{"compound": "Co6Mg3Al2Si", "space_group": "Immm, #71", "system": "P = 3 GPa", "method": "DFT (r2SCAN)", "D(E) averaged from about 0.4 eV below to about 0.4 eV above EF [states/eV per atom]": 0.402}
{"compound": "BaCaCu8P4", "space_group": "C2/m, #12", "system": "ε_biax = +0.75% in the (100) plane", "method": "hybrid DFT (HSE06)", "D(E) averaged from about 0.4 eV below to about 0.4 eV above EF [states/eV per atom]": 0.242}
{"compound": "Ta3NbMo2", "space_group": "I4/mmm, #139", "system": "(001) biaxial strain, ε∥ = +1%, ε⊥ = 0", "method": "DFT (LDA)", "D(E) averaged from about 0.4 eV below to about 0.4 eV above EF [states/eV per atom]": 1.025}
{"compound": "Pd4Cu3Ga", "space_group": "Cmmm, #65", "system": "Cmmm-ordered, unlike-pair fraction 42%", "method": "DFT (r2SCAN)", "D(E) averaged from about 0.4 eV below to about 0.4 eV above EF [states/eV per atom]": 0.247}
{"compound": "Ta8SeS3", "space_group": "I4mm, #107", "system": "P = 3 GPa", "method": "LDA (VWN)", "D(E) averaged from about 0.4 eV below to about 0.4 eV above EF [states/eV per atom]": 0.519}
{"compound": "HfNi6Ge6", "space_group": "P6/mmm, #191", "system": "ε_biax = +0.75% in the (0001) plane", "method": "DFT (LDA)", "D(E) averaged from about 0.4 eV below to about 0.4 eV above EF [states/eV per atom]": 0.589}
{"compound": "FeCo2Ir2ZnGa2", "space_group": "P4mm, #99", "method": "DFT (r2SCAN)", "D(E) averaged from about 0.4 eV below to about 0.4 eV above EF [states/eV per atom]": 0.406, "spin polarisation near the Fermi level [%]": -24.85, "largest local spin magnetic moment μ_spin [μ_B]": 3.124}
{"compound": "ZrTiSe2Te2", "space_group": "P-3m1, #164", "method": "r2SCAN+rVV10", "D(E) averaged from about 0.4 eV below to about 0.4 eV above EF [states/eV per atom]": 0.375}
{"compound": "UPdAs2", "space_group": "P4/nmm, #129", "experiment": "ordered moment = 1.69 μB (for U, at 8.7 K, by neutron diffraction)", "method": "BLYP", "D(E) averaged from about 0.4 eV below to about 0.4 eV above EF [states/eV per atom]": 1.355, "largest local spin magnetic moment μ_spin [μ_B]": 1.455}
{"compound": "Mn2PtAl3", "space_group": "Pmmm", "system": "spins parallel", "method": "hybrid DFT (HSE06)", "D(E) averaged from about 0.4 eV below to about 0.4 eV above EF [states/eV per atom]": 0.283, "spin polarisation near the Fermi level [%]": -23.90, "largest local spin magnetic moment μ_spin [μ_B]": 3.325}
{"compound": "Y3As2Bi", "space_group": "P-3m1, #164", "system": "P-3m1-ordered, unlike-pair fraction 33%", "method": "DFT (r2SCAN)", "D(E) averaged from about 0.4 eV below to about 0.4 eV above EF [states/eV per atom]": 0.165}
{"compound": "Zr3Pt4Ge4", "space_group": "Immm, #71", "system": "lattice fixed to that of Zr3Ni4Ge4", "method": "DFT-PBEsol", "D(E) averaged from about 0.4 eV below to about 0.4 eV above EF [states/eV per atom]": 0.286}